r2SCAN meta-GGA gives Ag2PtPd (space group P4/mmm) a ρ of 13.32 g/cc, a ⟨dNN⟩ of 2.792 angstrom, a length of lattice vector a of 2.792 angstrom, a cell length c of 8.266 angstrom and a ⟨d⟩ from the Ag site to its 12 NNs of 2.836 angstrom.

HSE06 hybrid DFT predicts that Sr3Sc2Cu2O5Te2 (space group I4/mmm) has a calculated electronic band gap of 2.76 eV.

r2SCAN meta-GGA predicts that HfSnO4 (space group C2/c) has an average electronic part of the relative permittivity of 4.531 and an isotropically averaged refractive index n(λ → ∞) of 2.129.

HISS+SOC predicts that WH (space group P63/mmc) (-4.5% biaxial strain in the (0001) plane, other dimensions held) has a lowest optical phonon frequency at Γ (imaginary shown as negative) of 172.7 cm⁻¹.

HSE06+D3(BJ) gives GaSe (space group C2/m) (on the lattice of GaTe) (remark: without LO-TO splitting) a top zone-centre optical mode of 301 cm⁻¹. In experiments on unstrained GaSe (hexagonal layered, epsilon or beta polytype, P-6m2), the highest zone-centre phonon is 308.5 cm⁻¹ (single crystal, Raman scattering).

HSE06 hybrid DFT gives MgAg2SnTe4 (space group I-4) an average volume per atom of 33.8 Å³/atom.

DFT (PBEsol) predicts that RbAgZnO2 (space group I4mm) (on the lattice of RbKZnO2) has a calculated min. direct gap of 0.253 eV.

PET-MAD-S 1.6 (machine-learned potential) predicts that ScZrCu2Ga2 (space group P-6m2) has an incompressibility of 104 GPa.

DFT (PBEsol) predicts that BaGeF6 (space group Fm-3m) has a calculated min. direct gap of 6.396 eV.

PET-OMat-S+D3(BJ) (machine-learned potential) gives ZnGa2Se2S2 (space group C2) a transverse elastic wave velocity in the polycrystal of 2.519 km/s and a ΘD (elastic) of 297.1 K.

DFT (PBEsol) predicts that K2CdSnS4 (space group I-42m) (+1.5% biaxial strain in the (110) plane) (remark: without LO-TO splitting) has a top zone-centre optical mode of 344 cm⁻¹.

HISS gives brownmillerite Sr2In2O5 (+2% uniaxial strain along [001]) a calculated electronic band gap of 3.05 eV.

LDA+U gives BaSrHgP2 (space group Cmc21) a calculated electronic band gap of 0.31 eV.

MACE-MPA-0 (machine-learned potential) predicts that Cs2LiAgThO4 (space group Cm) (on the lattice of Rb2LiAgThO4) (remark: without LO-TO splitting) has a top zone-centre optical mode of 566 cm⁻¹.

DFT (PBEsol) gives Ra2ScBiO6 (space group Fm-3m) a G_Hill of 83.84 GPa, a polycrystalline Young's modulus (Hill) of 207.6 GPa, a Poisson's ratio (Hill) of 0.238, a longitudinal wave velocity of the polycrystalline aggregate of 5.242 km/s and a transverse elastic wave velocity in the polycrystal of 3.073 km/s.

DFT (PBEsol) predicts that Mg4AsPN6 (space group Cm) has an average electronic part of the relative permittivity of 4.544 and an isotropically averaged refractive index n(λ → ∞) of 2.132.

Stillinger-Weber (force field) gives Zn4SSe2Te (space group I-42m) (-3% uniaxial strain along [001]) an average volume per atom of 23.3 Å³/atom.

PET-OMAD-S (machine-learned potential) predicts that ScPd6Sb (space group P4/mmm) has a single-crystal elastic constant C44 of 80.18 GPa, a Poisson's ratio (Hill) of 0.318, a longitudinal wave velocity of the polycrystalline aggregate of 4.810 km/s, a transverse elastic wave velocity in the polycrystal of 2.485 km/s and a ΘD (elastic) of 332.0 K.

DFT (PBEsol) predicts that SrTiF6 (space group R-3m) has an incompressibility of 64 GPa.

PET-OMAD-S (machine-learned potential) predicts that TaRe2MoP4 (space group P3m1) has a lowest optical phonon frequency at Γ (imaginary shown as negative) of 88.35 cm⁻¹.

r2SCAN meta-GGA gives Cu5In (space group C2/m) (-3% biaxial strain in the (001) plane) a length of lattice vector a of 4.420 angstrom, a b-axis lattice constant of 7.787 angstrom, a cell length c of 4.604 angstrom, a ρ of 9.503 g/cc, a ⟨dNN⟩ of 2.534 angstrom and a min. Cu–1NN distance of 2.497 angstrom.

EAM (force field) gives ZrCo3Al2 (space group P4/mmm) a maximum zone-centre vibrational frequency of the computational cell of 320.2 cm⁻¹.

DFT-LDA gives BaSrAuAs (space group F-43m) (remark: without LO-TO splitting) a top zone-centre optical mode of 124 cm⁻¹.

PET-OMAD-S (machine-learned potential) gives Ge2SnTe3S (space group Cm) an incompressibility of 33 GPa.